First-principles data

At the LDA level, In2GaAlSb4 [Pmm2] (ε_[010] = -2%, uniaxial) shows a volume of 31 Å³ per atom.

At the PET-MAD-S 1.6 (machine-learned potential) level, PbBaZr2O6 [P4/mmm] (ε_[100] = +2%, uniaxial) shows a volume of 15 Å³ per atom.

According to rVV10, Al2NCl [P3m1] has a volume of 19 Å³ per atom.

At the PBE level, WMo [Cmmm] (biaxial ε∥ = +1%, (010) plane) shows a volume of 16 Å³ per atom.

According to PBEsol, TiTaSi2 [Pmm2] has a volume of 15 Å³ per atom.

According to RPBE, RbAs [P2_12_12_1] (P = 3 GPa) has a volume of 34 Å³ per atom. Experimentally, RbAs (P212121) at ambient pressure has a volume of 34.27 Å³/atom (diffraction).

According to PBE, Au2BiSbSe4 [Cc] has a volume of 32 Å³ per atom.

According to PBE, GeZnO2 [Pmn2_1] has a volume of 14 Å³ per atom.

At the PBE level, MgCoO2 [Pmn2_1] shows a volume of 12 Å³ per atom.

According to MACE-MPA-0 (machine-learned potential), ScTaO2 [Pnnm] (+1% biaxial strain in the (100) plane) (remark: doubtful: it relaxed to a cell whose proportions differ from the given one's by over 8%) has a volume of 12 Å³ per atom.

According to r2SCAN+rVV10, SnPbO2 [P4mm] (biaxial ε∥ = -3%, (001) plane) has a volume of 18 Å³ per atom.

According to PBE+D3, γ-InSe (ε_[11-20] = -2%, uniaxial) has a volume of 30 Å³ per atom.

At the PBEsol level, In2Ge2O7 [Fd-3m] (P = 6 GPa) shows a volume of 10 Å³ per atom. In the lab, In2Ge2O7 (C2/m) at ambient pressure shows a volume of 12.73 Å³/atom (300 K, diffraction).

According to vdW-DF-cx, Ca3AsSb [Pmm2] has a volume of 35 Å³ per atom.

According to LDA, eitelite Na2MgC2O6 has a volume of 10 Å³ per atom. Experimentally, Na2MgC2O6 (R-3) has a volume of 10.54 Å³/atom (diffraction).

According to r2SCAN, β-Zr2N2S (ε_[1-100] = -3%, uniaxial) has a volume of 14 Å³ per atom. In experiments on unstrained Zr2N2S (P63/mmc), the volume is 14.47 Å³/atom (diffraction).

At the PBE level, LaAu3SiAl [P2/m] (ε_[100] = -1.5%, uniaxial) shows a volume of 20 Å³ per atom.

At the WC level, Co3Bi2S2 [C2/m] shows a volume of 17 Å³ per atom.

According to PBE+D3(BJ), fcc Tl has a volume of 29 Å³ per atom. As measured, Tl (P63/mmc) has a volume of 28.57 Å³/atom (297 K, diffraction).

At the PBE level, Ag3Cu3Sn2 [Pm] shows a volume of 17 Å³ per atom.

According to SevenNet-0 (machine-learned potential), In8Te3Se2S3 [P4mm] has a volume of 27 Å³ per atom.

At the WC level, VFe2Al [Fm-3m] (-2% biaxial strain in the (110) plane) shows a volume of 11 Å³ per atom.

At the EAM (force field) level, Zr5CuPb3 [P6_3/mcm] (P = 2 GPa) (remark: doubtful: it relaxed to a cell whose proportions differ from the given one's by over 8%) shows a volume of 26 Å³ per atom.

According to r2SCAN+rVV10, CdSnSe2 [P-6m2] (P = 3 GPa) has a volume of 30 Å³ per atom.